DFT results

Task: estimate the PBEsol result for cubic AuFe₄Mo (#216) (under biaxial strain of -1% in the (001) plane) (remark: doubtful).
Answer: V/N 12.1 Å3/atom

Task: estimate the LDA result for monoclinic Hg₆S₄SeTe (#8) (remark: doubtful: it includes the strain energy of another functional's geometry).
Answer: ΔEf -0.19 eV per atom

Task: estimate the PET-OMat-S+D3(BJ) (machine-learned potential) result for orthorhombic CSe₂ (#64) (under 1 GPa).
Answer: V/N 25.5 Å3/atom

Task: estimate the DD-PBE0 result for tetragonal Sc₂MgGeN₄ (#121).
Answer: calculated smallest direct gap 4.438 eV

Task: estimate the vdW-DF2 result for Mg3Cd2HgTe6 (Cm) (+3% uniaxial strain along [100]).
Answer: direction-averaged hole mass mh (harmonic mean) 0.270 m0

Task: estimate the PBEsol result for TaNb5C6 (R32) (-1.5% biaxial strain in the (0001) plane).
Answer: V/N 12.6 Å3/atom

Q: What does SevenNet-l3i5 (machine-learned potential) give for tetragonal Pd₇V (#139)?
A: The lowest ω_opt(Γ) (< 0 if imaginary) is 96.05 cm-1.

Q: What does HSE06 give for ScRh (P4/mmm)?
A: The calculated E_gap is 0.00 eV.
When ScRh (CsCl type, Pm-3m) is measured, the band gap is 0 eV (a metal, no gap).

Q: What does PET-OMat-S (machine-learned potential) give for monoclinic SrBaH₂Br₄ (#6)?
A: The V/N is 29.5 Å3/atom.

Task: estimate the r2SCAN+rVV10 result for orthorhombic GaCu₆Sb (#25) (+2.25% shear, axes [001] and [100]).
Answer: calculated E_gap 0.00 eV

Q: What does BLYP give for trigonal ZnCdSr₂O₂Se₂ (#156)?
A: The calculated E_gap is 1.52 eV.

Q: What does LDA give for tetragonal Co₂UGe₂ (#139)?
A: The DOS within ~0.2 eV of EF is 1.879 states/eV per atom, the degree of spin polarisation around EF is 61.87 % and the highest spin moment of any atom is 1.304 μB.

Q: What does LDA give for TaW3Se8 (P-6m2) (+2% uniaxial strain along [11-20], other dimensions held)?
A: The DOS within ~0.4 eV of EF is 0.201 states/eV per atom.

Task: estimate the PBEsol result for MgS (P63mc) (started as P63mc).
Answer: ΔEf -1.41 eV per atom
When MgS (Fm-3m) is measured, the formation enthalpy is -1.83 eV/atom (298 K).

Q: What does r2SCAN+D3(BJ)-ATM give for Ti3Ir (Fm-3m) (remark: not the ground state)?
A: The V/N is 15.5 Å3/atom.
In experiments on Ti3Ir (Pm-3n), the volume is 15.64 Å³/atom (diffraction).

Q: What does HSE06 give for Cu2Ga4AsPSe4 (C222) (remark: doubtful: it includes the strain energy of another functional's geometry)?
A: The ΔEf is -0.58 eV per atom.

Q: What does r2SCAN give for tetragonal BeMgSi₂P₄ (#82)?
A: The calculated smallest direct gap is 1.585 eV.

Q: What does PBEsol give for Sn4Ge4SeSTe6 (P-1) (+2.4% biaxial strain in the (001) plane)?
A: The strain-induced change in total energy is 9.980 meV per atom and the average of the two in-plane principal stresses (tension taken as positive) is 2.454 GPa.

Task: estimate the SevenNet-l3i5 (machine-learned potential) result for trigonal In₆P₂AsSb₃ (#156).
Answer: ΔEf -0.14 eV per atom

Q: What does r2SCAN+SOC give for YGa3 (I4/mmm) (remark: doubtful: it includes the strain energy of another functional's geometry)?
A: The ΔEf is -0.51 eV per atom.

Task: estimate the MACE-MPA-0 (machine-learned potential) result for tetragonal Mg₃AgFe₂ (#123) (remark: without LO-TO splitting).
Answer: highest optical phonon frequency at Γ 241 cm-1

Q: What does MS-PBEl give for cubic GaAl₃Ru₄Fe₄Nb₄ (#215) (remark: doubtful: it includes the strain energy of another functional's geometry)?
A: The ΔEf is -0.53 eV per atom.

Q: What does GW (G0W0@r2SCAN) give for tetragonal Al₂CaS₄ (#97) (+1.6% [100] uniaxial strain, lateral dimensions fixed)?
A: The calculated E_gap is 5.51 eV.
In the lab, unstrained Al2CaS4 (Fddd) shows a band gap of 4.63 eV (single crystal, 300 K, optical energy gap).

Q: What does HSE06 give for orthorhombic AlGa₄InP₆ (#25)?
A: The optical absorption threshold at 10 per micron is 3.330 eV, the reflectivity at 589 nm is 25.81 %, the RI at 589 nm is 3.065, the imaginary part of the refractive index at 589 nm is 0.000, the RI at 193 nm is 1.946 and the imaginary part of the refractive index at 193 nm is 2.795.